First-principles data

r²SCAN+rVV10 run on ordered PtSSe₀.₅Te₀.₅ [P3m1, trigonal] finished: lowest zone-centre optic mode frequency (negative when imaginary) = -221.4 cm⁻¹
GGA-PBEsol run on Cu2InAlO4 [C2/m], +0.5% uniaxial strain along [100] finished: longest Al bond length in the first coordination shell = 1.973 Å
MACE-MPA-0 (machine-learned potential) run on fluorite-type HgF₂ finished: G_VRH = 12.47 GPa, E_VRH = 35.82 GPa, stiffness matrix element C11 = 139.2 GPa, stiffness matrix element C12 = 72.39 GPa, stiffness matrix element C44 = 5.50 GPa
r²SCAN run on ordered Zr₀.₅Ti₀.₅Si₂ [F222, orthorhombic], ε = +3% along [001], all other strain components zero finished: electronic DOS in a window of about ±0.2 eV centered on the Fermi energy = 0.342 states/eV per atom
GGA-PBEsol run on In1 Mo1 S8 Sn1 Y1 [I4̄m2, tetragonal], at 1.5 GPa finished: cell parameter a = 8.583 Å, cell parameter along the c axis = 7.852 Å, D_calc = 3.874 g/cm³, ⟨dNN⟩ = 2.344 Å, minimum first-shell distance around Mo = 2.160 Å, longest Mo bond length in the first coordination shell = 2.160 Å
GGA-PBEsol run on Cd2 Mg1 Se1 Te2 [P3m1, trigonal], -0.8% strain applied along the [11̄00] axis (remark: doubtful) finished: static dielectric constant = 10.3
r²SCAN run on Hg1 Se1 Sn1 Te1 [Pmm2, orthorhombic] finished: electronic DOS in a window of about ±0.2 eV centered on the Fermi energy = 0.185 states/eV per atom, mean Fermi speed = 7.174 10⁵ m/s
SevenNet-0 (machine-learned potential) run on Rb3CuO2 [R-3c] finished: formation energy per atom = -1.01 eV per atom
LDA run on O4 Ta1 W1 [Cmmm, orthorhombic] finished: volume = 11.1 Å3/atom
r²SCAN run on Y4As2Te3 [P-6m2] finished: D_calc = 5.134 g/cm³, ⟨dNN⟩ = 2.997 Å, cell parameter a = 9.071 Å, cell parameter along the c axis = 4.032 Å, mean bond length between the Te site and its 4 nearest neighbours = 2.928 Å
HSE03 run on ordered Ba₀.₅Sr₀.₅TiO₃ [Cm, monoclinic], sheared by +4.5% between the [100] and [010] axes finished: calculated min. direct gap = 3.611 eV; vs expt.: Ba0.5Sr0.5TiO3 (alloy, Pm-3m): smallest direct gap = 3.96 eV (film, optical transmittance)
GLLB-SC run on ordered Mg₀.₅Zn₀.₅O [Pm, monoclinic], sheared by +0.75% between the [001] and [010] axes (remark: doubtful) finished: mh* (harmonic average over directions) = 0.981 m₀
r²SCAN run on Al3 B1 N4 [Cmc2₁, orthorhombic] (remark: without LO-TO splitting) finished: ω_max(Γ) = 877 cm⁻¹
optB88-vdW run on ordered CdS₀.₂₅Se₀.₂₅Te₀.₅ [Pm, monoclinic], -1.2% equibiaxial strain in (001) finished: energy difference ΔE with respect to the unstrained lattice = 1.651 meV atom⁻¹, avg. in-plane stress (+ = tension) = -0.679 GPa
SevenNet-l3i5 (machine-learned potential) run on K1 O6 Sc1 Ti2 [Pmm2, orthorhombic], at 5 GPa finished: volume = 12.2 Å3/atom
rev-vdW-DF2 run on S1 Si1 Te3 [Cm, monoclinic] finished: electronic DOS in a window of about ±0.2 eV centered on the Fermi energy = 0.310 states/eV per atom
HSE run on ordered Mg₀.₇₅Zn₀.₂₅Se [P3m1, trigonal] finished: calculated bandgap = 3.06 eV
SevenNet-l3i5 (machine-learned potential) run on ordered CoIrGe₀.₅Si₁.₅ [Pm, monoclinic] (remark: without LO-TO splitting) finished: ω_max(Γ) = 400 cm⁻¹
GGA-PBEsol run on Sr2HfRuO6 [I4/m], -2% biaxial strain in the (100) plane finished: electronic DOS in a window of about ±0.2 eV centered on the Fermi energy = 0.265 states/eV per atom, DOS spin polarization near EF = -86.26 %, maximum local spin moment = 1.374 μB, energy difference ΔE with respect to the unstrained lattice = 11.46 meV atom⁻¹, avg. in-plane stress (+ = tension) = -7.223 GPa
GGA-PBE run on ordered PbZr₀.₅Ti₀.₅O₃ [P4/mmm, tetragonal] finished: calculated min. direct gap = 2.265 eV
PET-OMAD-S (machine-learned potential) run on MgZrOs2C4 [P4mm] finished: formation energy per atom = 0.37 eV per atom
GGA-PBEsol run on ordered ZnGe₀.₅Si₀.₅N₂ [P2₁, monoclinic] finished: electron band mass = 0.26 m₀
MACE-MPA-0 (machine-learned potential) run on ordered Ba₀.₅Sr₀.₅RuO₃ [Amm2, orthorhombic] finished: lowest zone-centre optic mode frequency (negative when imaginary) = 79.99 cm⁻¹
PBE+rVV10L run on CdI2-type HfSe₂ (remark: without LO-TO splitting) finished: ω_max(Γ) = 215 cm⁻¹
PET-MAD-S 1.6 (machine-learned potential) run on HfNbP2 [P-6m2] finished: volume = 17.1 Å3/atom
PET-OMAD-S (machine-learned potential) run on ordered KCaAs₀.₅Sb₀.₅ [P4mm, tetragonal] (remark: without LO-TO splitting) finished: ω_max(Γ) = 214 cm⁻¹
GGA-PBE run on C15 ZrMo₂ [Fd3̄m, cubic] finished: electronic DOS in a window of about ±0.2 eV centered on the Fermi energy = 0.568 states/eV per atom
GGA-PBEsol run on ordered Cu₃Sb₁.₅As₀.₅ [R3̄m, rhombohedral] (remark: doubtful) finished: electronic DOS in a window of about ±0.2 eV centered on the Fermi energy = 0.545 states/eV per atom
GGA-PBEsol run on Ge2 Pd6 Si1 [P6̄, hexagonal] finished: stiffness matrix element C33 = 180.0 GPa, stiffness matrix element C44 = 92.02 GPa, Poisson's ratio (Hill) = 0.378, vL (polycrystal) = 4.843 km/s, transverse wave speed cT in a polycrystalline solid = 2.142 km/s, ΘD (elastic) = 295.1 K
HSE06@PBE run on Al2 As1 Ga1 P2 [P3m1, trigonal] finished: calculated bandgap = 1.89 eV
GGA-PBEsol run on Ag1 K1 Te1 [P4/nmm, tetragonal], +1.5% strain applied along the [100] axis finished: energy difference ΔE with respect to the unstrained lattice = 0.866 meV atom⁻¹, tension-positive uniaxial stress = 0.627 GPa
r²SCAN run on ordered Ge₀.₇₅Si₀.₂₅O₂ [Cmmm, orthorhombic] finished: electron band mass = 0.31 m₀